Computed values

Pt3Pd2Ni3Si4 [Pm, no. 6] by DFT-LDA => density of states N(E) averaged over approximately E_F ± 0.4 eV 0.222 states/eV per atom
MoSSe [P6_3mc, no. 186], nanosheet, 1-layer slab by DFT-LDA (remark: doubtful) => EA 3.60 eV
Hg2SSe [P-4m2, no. 115], point defect Vac_Se[0], 32-atom simulation cell by GGA-PBEsol => average outward displacement of the defect's nearest neighbors -0.139 Å, largest displacement of a host atom 0.835 Å
HfO2 [Pca21], (010) surface, 10.0 Å film by HSEsol => calculated minimum vertical band gap 5.115 eV [measured: bulk HfO2 (monoclinic, P21/c): smallest direct gap 5.61 eV (powder, 300 K, diffuse reflectance)]